DFT results

Compound & Symmetry & System & Theory & Remark & Volume [Å³ per atom] & expt. \\
\hline
AgIr & P4/mmm & - & TPSS & doubtful & 16 & - \\
KLiSe & P4/nmm & - & DFT (PBEsol) & - & 24 & volume 24.62 Å³/atom (diffraction) \\
cubic BAs & - & - & PET-MAD-S 1.6 (machine-learned potential) & - & 14 & volume 13.63 Å³/atom (diffraction) \\
hcp Ag & - & - & r2SCAN meta-GGA & - & 17 & volume 17.81 Å³/atom (diffraction) \\
ZnO & F-43m & +0.75% biaxial strain in the (001) plane & optB88-vdW & - & 12 & unstrained ZnO (P63mc): volume 11.90 Å³/atom (298 K, diffraction) \\
GaCu2 & I4/mmm & - & PET-MAD-S 1.6 (machine-learned potential) & - & 13 & - \\
B1 HfN & - & - & DFT-LDA & - & 11 & volume 11.53 Å³/atom (diffraction) \\
vacancy-ordered double perovskite Cs2PbCl6 & - & - & PET-OMAD-S (machine-learned potential) & - & 32 & volume 31.57 Å³/atom (diffraction) \\